Simulation summary

CaNi2As2 (P-3m1) | PBEsol | average DOS within approximately ±0.2 eV of the Fermi level 0.588 states/eV per atom | directionally averaged bare plasma frequency 4.763 eV | basal-plane Drude plasma energy ħω_p 5.236 eV | free-carrier plasma energy in the c direction 3.636 eV | orientation-averaged ρλ product 11.72 10⁻¹⁶ Ω m² | basal-plane resistivity scaling figure of merit (ρ_0λ) 9.708 10⁻¹⁶ Ω m² [experimental value: CaNi2As2 (I4/mmm): plasma energy 4.34 eV (single crystal, in the basal plane, 300 K, ab-plane reflectance)]
Pt6MgAl (Fm-3m) | HSE06 | average DOS within approximately ±0.4 eV of the Fermi level 0.527 states/eV per atom | shear modulus (VRH average) 94.76 GPa | Hill-averaged Young's modulus 249.8 GPa | highest Γ-point phonon frequency of the simulation cell 287.0 cm^-1 | enthalpy of mixing ΔH_mix from the I4/mcm end members Pt3Al and Pt3Mg -6.464 meV atom⁻¹ | ν_VRH 0.318
Zr2NiGe (P21/m) | r2SCAN (remark: without LO-TO splitting) | highest phonon wavenumber at q = 0 (without LO–TO splitting) 239 cm^-1
α′-Ag3In (Pm-3m), +1.8% shear strain between [110] and [001] | PBEsol (remark: without LO-TO splitting) | highest phonon wavenumber at q = 0 (without LO–TO splitting) 159 cm^-1
LaCaSi4 (P6/mmm) | HSE06 (remark: doubtful: it includes the strain energy of another functional's geometry) | formation enthalpy -0.4 eV per atom
Sc2PdCu (P4/mmm) | r2SCAN | volume 17 Å³ per atom
Ni5Al3 (Cmmm) | HSE06 (remark: without LO-TO splitting) | highest phonon wavenumber at q = 0 (without LO–TO splitting) 405 cm^-1
La2NiZn (Amm2) | PBEsol (remark: without LO-TO splitting) | highest phonon wavenumber at q = 0 (without LO–TO splitting) 181 cm^-1
W2O2I3Br5 (P1) | r2SCAN | electron effective mass m* 0.60 m₀
BaSrHf3S8 (Cm) | PBEsol | lowest q = 0 optical phonon frequency ν_opt (minus sign if imaginary) 56.74 cm^-1
BaPtInSn2 (Imm2), +1.6% equibiaxial strain in (001) | r2SCAN | lowest q = 0 optical phonon frequency ν_opt (minus sign if imaginary) 47.35 cm^-1
LuScAu2O6 (P2/m), on the lattice of ScGaAu2O6 | HSE06 | theoretical electronic band gap 2.1 eV